First-principles data

In experiments on KSrCO3F (P-6m2), the optical gap is 6.36 eV (single crystal, UV transmission cut-off wavelength). DFT-PBE gives hexagonal KSrCO₃F (P-6m2, hexagonal) a computed direct gap Eg,dir of 4.086 eV.
HSE06@PBE gives tetragonal ordered Ga₀.₅Al₀.₅As (P-4m2, tetragonal) ((001) plane strained biaxially by -4.5%) a computed direct gap Eg,dir of 2.171 eV.